First-principles data

hexagonal Laves phase LaOs₂
functional: HSE
net magnetization: 0.11 μB/atom

AlBr3 [P21/c]
functional: vdW-DF2
lattice constant a: 7.783 Å
b: 7.052 Å
cell parameter along the c axis: 10.361 Å
unit-cell angle β: 97.03 deg

monoclinic LiN₃ [C2/m, monoclinic]
functional: BEEF-vdW
lattice constant a: 5.741 Å
b: 3.363 Å
cell parameter along the c axis: 5.068 Å
unit-cell angle β: 109.11 deg
lab value: a = 5.627, b = 3.319, c = 4.979 Å (on the paper's own axes)

pyrite-type OsSe₂
functional: r2SCAN+D3
volume per atom: 17.6 Å³/atom
lab value: volume 17.52 Å³/atom (diffraction)

Hg2SO4 [P2/c]
functional: HSEsol
volume per atom: 16.6 Å³/atom
lab value: volume 16.61 Å³/atom (diffraction)

Ca2Fe2O5 [Pnma]
functional: r²SCAN
lattice constant a: 5.423 Å
b: 14.668 Å
cell parameter along the c axis: 5.572 Å
lab value: a = 5.39, b = 14.68, c = 5.64 Å (diffraction, on the paper's own axes)

LiCrGe₂O₆ pyroxene
functional: r²SCAN
bulk modulus B_0: 111 GPa

tetragonal Ni₂B [I4/mcm, tetragonal]
functional: r2SCAN-L
lattice constant a: 4.959 Å
cell parameter along the c axis: 4.250 Å
lab value: a = 4.993, c = 4.249 Å (CuAl2 type)

C11b Hf₂Cu
functional: OFR2
ΔH_f: -0.15 eV atom⁻¹

AlB2-type CrB2 [P6/mmm]
functional: HSEsol
net magnetization: 0.75 μB/atom

Tl3PS4 [Pnma]
functional: r2SCAN0
volume per atom: 27.9 Å³/atom
lab value: volume 26.53 Å³/atom (diffraction)

cubic ZnTe [F-43m, cubic]
functional: GGA-PBE
ΔH_f: -0.47 eV atom⁻¹
lab value: formation enthalpy -120 kJ/mol (zincblende (B3), 298 K)

V2AlC MAX phase [P63/mmc]
functional: OFR2
aggregate shear modulus: 136 GPa
Young's modulus (isotropic average): 328 GPa
isotropic transverse contraction ratio: 0.204
c11: 347 GPa
c12: 85.0 GPa
c13: 114 GPa
lab value: shear modulus 116 GPa, Young's modulus 283 GPa (211 MAX phase), Poisson's ratio 0.2 (211 MAX phase)

ZrSiS [P4/nmm]
functional: GGA-PBE
remark: the same as without the splitting, since it is a metal in PBE
highest Γ-point phonon frequency including LO-TO splitting: 339 1/cm

rhombohedral Sb₂Te₃ [R-3m, rhombohedral]
functional: MS2
remark: without LO-TO splitting
highest optical phonon frequency at Γ: 172 1/cm
lab value: highest zone-centre phonon 165 cm⁻¹ (rhombohedral, Raman spectroscopy)

Ta₂AlC MAX phase [P6₃/mmc, hexagonal]
functional: GGA-PBEsol
remark: the same as without the splitting, since it is a metal in PBEsol
highest Γ-point phonon frequency including LO-TO splitting: 682 1/cm

cubic Cu₃CdTi₄O₁₂ [Im-3, cubic]
functional: GGA-PBEsol
high-frequency dielectric constant: 11.8

Y2Fe14B [P42/mnm]
functional: GGA-PBEsol
Y spin moment: 0.16 μB
Fe spin moment: 2.53 μB
B spin moment: 0.12 μB
lab value: ordered moment 2.15 μB (for Fe, 4e site, neutron diffraction)

tetragonal CsAuCl3 perovskite [I4/mmm]
functional: GGA-PBE
volume per atom: 32.9 Å³/atom
lab value: volume 30.49 Å³/atom (diffraction)

L12 YPd₃
functional: PBE0
lattice constant a: 4.098 Å
lab value: a = 4.073 Å (diffraction)

higher manganese silicide Mn₁₅Si₂₆
functional: optB86b-vdW
volume per atom: 11.9 Å³/atom
lab value: volume 12.18 Å³/atom (diffraction)

PrLuSe3 [Cmcm]
functional: HSE
volume per atom: 26.4 Å³/atom
lab value: volume 25.67 Å³/atom (193 K, diffraction)

cuprostibite (Cu₂Sb)
functional: r²SCAN
lattice constant a: 3.998 Å
cell parameter along the c axis: 6.060 Å
lab value: a = 4.001, c = 6.104 Å (diffraction)

tetragonal CuN₃ [I4₁/a, tetragonal]
functional: BLYP
volume per atom: 60.5 Å³/atom

beta-K₂CrO₄, r2SCAN-optimized structure
functional: RPA
ΔH_f: -2.07 eV atom⁻¹
lab value: formation enthalpy -1403.7 kJ/mol, or -2.0783 eV/atom (298 K)

szomolnokite (FeSO4·H2O) [C2/c]
functional: RPBE
volume per atom: 11.4 Å³/atom
lab value: volume 10.10 Å³/atom (113 K, diffraction)

monoclinic KEuSiS₄ [P2₁, monoclinic]
functional: optB86b-vdW
lattice constant a: 6.512 Å
b: 6.506 Å
cell parameter along the c axis: 8.590 Å
unit-cell angle β: 108.20 deg

monoclinic TaCl₅ [C2/m, monoclinic]
functional: BLYP
remark: it relaxed far from the starting structure
volume per atom: 130.7 Å³/atom
lab value: volume 26.38 Å³/atom (193 K, diffraction)

hauerite (MnS₂)
functional: PBE+U
remark: in its own antiferromagnetic order
net magnetization: 0.00 μB/atom

antifluorite K₂Se, lattice parameters and atomic positions from r2SCAN+rVV10
functional: G0W0 and the Bethe-Salpeter equation, for the lowest exciton, which may be dark or indirect
remark: estimated for the indirect exciton, with the direct one at 3.62 eV
calculated optical gap E_opt: 3.54 eV

α-TeO₂
functional: HSE06, corrected for spin-orbit coupling
calculated smallest valence-to-conduction band separation at the same k-point: 4.09 eV
lab value: smallest direct gap 3.79 eV (alpha-TeO2 (paratellurite), powder, diffuse reflectance spectroscopy)

TmIn3 [Pm-3m]
functional: LAK
ΔH_f: -0.41 eV atom⁻¹